crystal  symmetry  system  expt.  functional  remark  ionization potential (IP) [eV]
KO3Cl  -  (010) film, about 8 Å thick, with S for the outermost O  -  DFT-r2SCAN  -  6.42
MgCd3HgTe5  Imm2  (100) surface, 9.4 Å film  -  DFT (LDA)  -  5.44
BP  -  sheet  -  DFT-r2SCAN  -  5.26
hexagonal diamond Si  P63/mmc  (0001) surface, 9.5 Å film, hydrogen-capped  -  HSE06@PBE  -  4.96
Al2AsSb  R3m  (11-20) surface, 12.6 Å film  -  SCAN  -  5.17
Bi1 Ge2 Sb3 Te8  Pm, No. 6  atomically thin sheet, layer count 1  -  rev-vdW-DF2  doubtful  5.34
cadmium dichloride  R3̄m, No. 166  atomically thin sheet, 3 layers thick  -  HSE06@PBE  -  8.92
(001) NaCl-type strontium monoxide surface  -  10.4-Å-thick slab  -  DFT-PBE  -  3.55
(010) Mg1 O2 Zn1 surface  Pmc2₁, No. 26  11.2-Å-thick slab  -  DFT-r2SCAN  -  5.18
(0001) beta-trisilicon tetranitride surface  -  5.8-Å-thick slab  -  PBEsol+D3(BJ)  -  6.24
(001) strontium hafnium oxide surface  Pnma, No. 62  8.6-Å-thick slab  -  DFT-PBEsol  -  5.83
(110) chalcopyrite copper indium ditelluride surface  -  8.7-Å-thick slab  -  DFT-PBEsol  -  4.73
Hf2Zr2Te3Se3S2  -  sheet  -  DFT-r2SCAN  -  5.33
Mo1 Se4 W1  C2/m, No. 12  atomically thin sheet, 2 layers thick  -  r²SCAN+D3(BJ)  -  5.25
(112̄0) Cd5 S4 Se1 surface  R3m, No. 160  6.2-Å-thick slab  -  DFT-PBEsol  -  5.82
(101̄0) wurtzite aluminium arsenide surface  P6₃mc, No. 186  10.5-Å-thick slab  AlAs (F-43m): ionisation energy = 6 eV  PBE+D3(BJ)  -  5.34
(112̄0) wurtzite magnesium selenide surface  P6₃mc, No. 186  10.6-Å-thick slab  -  PBE+D3(BJ)  -  6.19
(110) Cl1 Cs1 F1 Rb1 surface  P4mm, No. 99  6.3-Å-thick slab  -  DFT (LDA)  -  5.93
Hf3 S4 Se2  Cm, No. 8  atomically thin sheet, layer count 1  -  DFT-r2SCAN  -  6.17
GaAlN2  P3m1  (11-20) surface, 9.5 Å film  -  LAK  -  6.08
Pt1 S1 Se1  P3̄m1, No. 164  atomically thin sheet, layer count 1  -  revPBE  doubtful  6.25
Pb3CdS4  R-3m  (11-20) surface, 6.1 Å film  -  DFT-HSE06  -  5.09
(112̄0) Ga2 P1 Sb1 surface  R3m, No. 160  6.2-Å-thick slab  -  DFT-PBE  -  4.91
rutile TiO2  P42/mnm  (100) surface, 6.9 Å film  TiO2 (P42/mnm): ionisation energy = 7.36 eV (single crystal, (001) face, photoelectron spectroscopy)  DFT-PBEsol  -  7.81
ZrO2  -  (001) film, about 8 Å thick, with Se for the outermost O  -  DFT-PBE  -  5.83
gallium monoselenide  -  atomically thin sheet  -  DFT-PBE  -  5.83
Ga1 In1 N2  -  thin film exposing the (112̄0) face, film thickness ~8 Å, plane indexed on the ordered lattice, Al replacing the outermost In atoms  -  DFT-PBEsol  -  5.57
GaP  -  (10-10) film, about 10 Å thick  -  rSCAN  -  5.55
(001) Mg3 O5 Zn2 surface  Immm, No. 71  15.0-Å-thick slab  -  DFT-r2SCAN  -  4.43
Bi1 Ge1 Sb1 Te4  R3m, No. 160  atomically thin sheet, 2 layers thick  -  r²SCAN+rVV10  doubtful  4.34
(110) zinc-blende SiGe surface  F4̄3m, No. 216  5.9 Å thick hydrogen-passivated film  -  vdW-DF-cx  -  4.73
(112̄0) Al3 N1 P2 surface  P3m1, No. 156  3.6-Å-thick slab  -  PBE+D3(BJ)  -  5.88